[LDA] Cu3GeS4 [I-42m]: volume = 17 Å³/atom; vs experimental value: Cu3GeS4 (C2/c): volume = 28.57 Å³/atom (296 K, diffraction)